Calculated properties

## WZrSeTe3 (P3m1)
rev-vdW-DF2 results
mean atomic volume: 26.5 Å³/atom

## CsCl-type AgCd
SevenNet-l3i5 (machine-learned potential) results
mean atomic volume: 19.6 Å³/atom
experiment: volume = 18.46 Å³/atom (diffraction)

## PbGe2WO8 (Cmm2)
DFT (PBEsol) results
ΔEf: -1.59 eV per atom

## ZrPbS (P4/nmm), at 1.5 GPa
DFT (PBEsol) results
cell parameter a: 3.950 Å
unit-cell parameter c: 8.094 Å
mass density: 8.691 g cm⁻³
mean nearest-neighbour (NN) spacing: 2.655 Å
smallest first-neighbour distance of zirconium: 2.586 Å
distance from zirconium to the furthest atom in its first coordination sphere: 3.144 Å

## ZrRu2CaO6 (R32)
MACE-MPA-0 (machine-learned potential) results
mean atomic volume: 11.3 Å³/atom

## Al5InN6 (P31m)
PBE+D3(BJ) results
mean atomic volume: 11.2 Å³/atom

## rock-salt AgCl (Fm-3m), on the lattice of NaCl
DFT (r2SCAN) results
remark: without LO-TO splitting
maximum zone-center phonon frequency (no LO-TO splitting): 106 cm^-1
experiment: unstrained AgCl (Fm-3m): highest zone-centre phonon = 105 cm⁻¹ (290 K, far-infrared reflection)

## wurtzite MgTe, +1.5% biaxial strain in the (0001) plane, other dimensions held
optB88-vdW results
average electron effective mass: 0.17 mₑ

## SnTeO4 (Pnma)
r2SCAN+rVV10 results
mean atomic volume: 16.8 Å³/atom

## Nb6InSn (Pm-3)
MACE-MPA-0 (machine-learned potential) results
mean atomic volume: 19.0 Å³/atom

## B2 ZnTi, started as CsCl type
MACE-MPA-0 (machine-learned potential) results
G_Hill: 53.95 GPa
Young's modulus (Voigt–Reuss–Hill average): 138.6 GPa
C11: 131.6 GPa
C12: 95.06 GPa
C44: 107.1 GPa
polycrystalline Poisson's ratio ν (Hill average): 0.285

## In2AlN2As (Imm2)
DFT (PBEsol) results
near-Fermi-level density of states (DOS, window half-width ≈ 0.2 eV): 0.037 states/eV per atom